Computed values

Formula & Symmetry & Case & Theory & Remark & Result & experimental value \\
\hline
rhombohedral Sb$_2$Se$_2$Te & No. 166 & two-dimensional (2D) nanosheet, 3 ML & PBE+D3(BJ) & - & calculated band gap 0.34 eV & - \\
Na5Cd2As3 & I4/mmm & Ba substituting for Na (11-fold site), 20% Ba & rSCAN & - & DOS within ~0.4 eV of E$_F$ 0.264 states/eV per atom & - \\
(001) FeSi-type ruthenium monosilicide surface & No. 198 & slab thickness = 11.7 Å & DFT-LDA & - & WF 4.92 eV & - \\
monoclinic Sc$_3$InAlGaN$_6$ & No. 8 & - & BLYP & doubtful & harmonic mean of the directional hole effective masses 0.709 m_e & - \\
Si2GeSn & P3m1 & (11-20) surface, 6.1 Å film, hydrogen-capped & DFT (PBEsol) & - & z$_{max}$ − z$_{min}$ of the non-H nuclei in the slab 4.205 Å; closest contact distance among atoms other than hydrogen 2.358 Å & - \\
rock-salt ScN & Fm-3m & - & r2SCAN meta-GGA & - & longitudinal wave velocity of the polycrystalline aggregate 10.10 km s⁻¹; isotropic aggregate V$_S$ 6.266 km s⁻¹; θ$_D$^el 912.1 K & Debye temperature 721 K \\
GeSb$_2$Te$_4$ (GST-124) & - & two-dimensional (2D) nanosheet & rSCAN & doubtful & ionization potential (IP) 4.72 eV & - \\
(11$\bar{2}$0) ilmenite-type zinc metagermanate surface & No. 148 & slab thickness = 5.0 Å & HSE06@PBE & - & calculated E$_g$ (direct) 3.768 eV & - \\
Bi2Sb2Se3Te3 & Pm & sheet, 2 layers & PBE+rVV10L & doubtful & ionization potential (IP) 4.74 eV & - \\
PbFe$_{8}$SbAs$_{2}$ & I4mm, #107 & - & DFT (PBEsol) & - & heat of formation 0.10 eV/atom & - \\
orthorhombic Mg$_2$Cd$_2$STe$_3$ & No. 25 & In substitutional on Cd (next to 4 Te), 1 of 8 replaced & DFT-LDA & doubtful: it includes the strain energy of another functional's geometry & ΔE$_{sub}$ 0.62 eV & - \\
NaAuO2 & C2/m & (100) surface, 6.0 Å film & DFT (PBE) & - & electron affinity 4.55 eV & - \\
RuO2 & P42/mnm & - & PET-OMat-S (machine-learned potential) & - & volume per atom 10.6 A^3/atom & volume 10.46 Å³/atom (diffraction) \\
(010) orthorhombic ScInN$_2$ surface & No. 65 & slab thickness = 4.6 Å & DFT (PBE) & doubtful & WF 3.84 eV & - \\
monoclinic CuCrO$_2$ (copper(I) chromite) & No. 12 & Mn substitutional on Cr, 1 of 8 replaced & rSCAN & - & net spin magnetization integrated over the cell 1 Bohr magnetons; largest atomic spin magnetic moment 3.661 Bohr magnetons & - \\
orthorhombic W$_2$S$_3$Te & No. 44 & neutral vacant W site (site 3 of 3), 24-atom supercell, elemental reference states & DFT (PBE) & doubtful: it includes the strain energy of another functional's geometry & defect formation enthalpy ΔH$_f$ 5.80 eV & - \\
Fe2Co2PtNi & Amm2 & - & MACE-MPA-0 (machine-learned potential) & - & arithmetic mean of the Voigt and Reuss shear moduli 80.93 GPa; aggregate Young's modulus Y (VRH) 211.8 GPa; Poisson's ratio (Voigt–Reuss–Hill average) 0.308; longitudinal wave velocity of the polycrystalline aggregate 5.181 km s⁻¹; isotropic aggregate V$_S$ 2.727 km s⁻¹; θ$_D$^el 393.4 K & - \\
(11$\bar{2}$0) hexagonal SrAlSi surface & No. 187 & slab thickness = 6.4 Å & r2SCAN+D4 & doubtful & DOS within ~0.2 eV of E$_F$ 0.360 states/eV per atom & - \\
SnPtSe4 & P21/m & sheet, 1 layer & HSE06@PBE & - & ionization potential (IP) 6.02 eV & - \\
TiO2 & P6222 & (10-11) surface, 7.8 Å film & r2SCAN meta-GGA & - & surface formation energy 0.31 J m⁻² & TiO2 (rutile, P42/mnm): mean surface energy 2.2 J/m² (surface enthalpy) \\
monoclinic Ga$_6$N$_5$P & No. 8 & neutral vacant N site (site 2 of 5), 24-atom supercell, elemental reference states & MACE-MPA-0+D3(BJ) (machine-learned potential) & - & defect formation enthalpy ΔH$_f$ 2.75 eV & - \\
MgZnO2 & P3m1 & (11-20) surface, 6.5 Å film & DFT (PBE) & - & calculated band gap 2.39 eV & MgZnO2 (alloy, P63mc): band gap 4.5 eV (film) \\
(010) orthorhombic Sr$_2$HfO$_4$ surface & No. 55 & slab thickness = 5.2 Å & DFT (PBE) & - & surface formation energy 1.14 J m⁻² & - \\
rhombohedral BiSbSTe$_2$ & No. 160 & two-dimensional (2D) nanosheet, 2 ML & PBE+D3(BJ) & - & conduction-band effective mass 0.09 m_e & - \\